CoIrSi (space group P63/mmc); optB88-vdW; electronic DOS in a window of about ±0.2 eV centered on the Fermi energy 0.660 states/eV per atom
Mn5PtNi2 (space group I4/mmm); DFT (PBEsol) (remark: doubtful); volume 11 A^3/atom
tetragonal tantalum pentoxide (space group I4/mmm, #139); TPSS; computed direct gap Eg,dir 1.740 eV; vs experimental value: Ta2O5 (Amm2): band gap = 4.0 eV (powder, diffuse reflectance)
orthorhombic MoCoNi2Si5 (space group Imm2, #44); SOGGA11; E_form -0.3 eV per atom
triclinic BiSbS4 (space group P1, #1); HSE06+D3; volume 24 A^3/atom
trigonal Ta3Co2Mo4 (space group P-3m1, #164); hybrid DFT (HSE06); E_form 0.1 eV per atom
tetragonal K2NaZrOF5 (space group I4mm, #107); SCAN+rVV10 (remark: doubtful: it includes the strain energy of another functional's geometry); E_form -3.4 eV per atom
orthorhombic C2Cl4N3P (space group Cmcm, #63); rVV10 (remark: without LO-TO splitting); highest optical phonon frequency at Γ 1475 cm⁻¹
orthorhombic carbon diselenide (space group Pna21, #33); r2SCAN+rVV10; E_form 0.7 eV per atom
rhombohedral TaWCo9Cu (space group R3m, #160); DFT (r2SCAN); S-wave velocity of the polycrystalline material 2.867 km/s; ΘD (elastic) 423.5 K
cubic Au2CuSn (space group Fm-3m, #225); DFT (r2SCAN) (remark: without LO-TO splitting); highest optical phonon frequency at Γ 119 cm⁻¹
rhombohedral CsBiS2 (space group R3m, #160); DFT (r2SCAN); electron effective mass 0.26 m0
orthorhombic LiCoN (space group Pmn21, #31), (010) plane strained biaxially by +1.5%; WC; computed bandgap 0.0 eV
SbScO3 (space group R3m); r2SCAN+rVV10; computed bandgap 3.8 eV
tetragonal Ni4SnSb (space group P4mm, #99); DFT (PBEsol); minimum optical phonon frequency ω_min at the Γ point (imaginary modes negative) 97.89 cm⁻¹
trigonal SnSi4C (space group P3m1, #156), -3% equibiaxial strain in (0001), other strain components zero; r2SCAN+rVV10; electronic DOS in a window of about ±0.4 eV centered on the Fermi energy 0.229 states/eV per atom; E(ε) − E(0) 16.91 meV per atom; mean in-plane stress σ∥ (positive = tensile) -5.472 GPa